Computed values

Within r2SCAN, rhombohedral GeHf2Sn [R3m] (remark: without LO-TO splitting) is found to have a highest phonon wavenumber at q = 0 (without LO–TO splitting) of 216 1/cm.

orthorhombic CoPt [Pmma] was studied in PBEsol (remark: without LO-TO splitting), where its highest phonon wavenumber at q = 0 (without LO–TO splitting) equals 240 1/cm.

tetragonal Ba4BiSb [I4mm] (-2.4% (001) biaxial strain, out-of-plane dimension fixed) was studied in LDA, where its density of electronic states g(E) within roughly 0.2 eV on either side of the Fermi level equals 0.602 states/eV per atom, its elastic strain energy equals 9.461 meV per atom and its average of the two in-plane principal stresses (tension taken as positive) equals -1.724 GPa.

MnP-type zirconium monotelluride was studied in optB86b-vdW, where its density of electronic states g(E) within roughly 0.2 eV on either side of the Fermi level equals 0.398 states/eV per atom.

Within PBEsol, AuNi2 [I4/mmm] is found to have a lowest zone-center optical phonon frequency (negative if imaginary) of 157.8 1/cm.

Within PBE, rhombohedral Al2CdGeO6 [R3] is found to have a cell volume per atom of 10.0 Å³ per atom.

rhombohedral cadmium dichloride [R-3m] was studied in rev-vdW-DF2, where its calculated VBM–CBM gap equals 3.26 eV. In the lab, CdCl2 (R-3m) shows a band gap of 6.4 eV (single crystal, near-normal-incidence reflectance).

Cu2ScAlO4 [P-3m1] was studied in PBE (remark: without LO-TO splitting), where its highest phonon wavenumber at q = 0 (without LO–TO splitting) equals 732 1/cm.

monoclinic Pb5Si6 [C2/c] (P = 6 GPa) was studied in PBEsol, where its cell volume per atom equals 21.4 Å³ per atom.

Within PBEsol, hexagonal HfO6Ti5 [P-6] is found to have a density of electronic states g(E) within roughly 0.4 eV on either side of the Fermi level of 0.175 states/eV per atom.

Within PBE, trigonal AlCu2GaO4 [P-3m1] is found to have a G_H of 67.87 GPa, an aggregate Young's modulus Y (VRH) of 178.1 GPa, a single-crystal elastic constant C11 of 249.4 GPa, a single-crystal elastic constant C12 of 76.26 GPa and a single-crystal elastic constant C13 of 88.13 GPa.

Within PBEsol, trigonal Al3NP2 [P3m1] (in the Ga3NP2 lattice) is found to have a single-crystal elastic constant C44 of 42.87 GPa, a Poisson's ratio (Hill) of 0.297, a polycrystalline longitudinal elastic wave velocity v_l of 7.872 km/s, a S-wave velocity of the polycrystalline material of 4.232 km/s and an elastic-constant Debye temperature T_D of 546.1 K.

Within PBEsol, orthorhombic titanium monosilicide [Cmmm] ((100)-plane biaxial strain: +1.2%) (remark: without LO-TO splitting) is found to have a highest phonon wavenumber at q = 0 (without LO–TO splitting) of 354 1/cm.

GaB4N4P [R3m] was studied in PET-OMat-S (machine-learned potential), where its cell volume per atom equals 8.1 Å³ per atom.

Within LDA, orthorhombic Ge2O8SiW [Cmm2] is found to have a B_0 of 216 GPa.

Within PBE, orthorhombic CoMn2Ni [Pmmm] (P = 12 GPa) is found to have a maximum first-shell bond length around nickel of 2.474 Å and a volume strain ε_V of -5.990 %.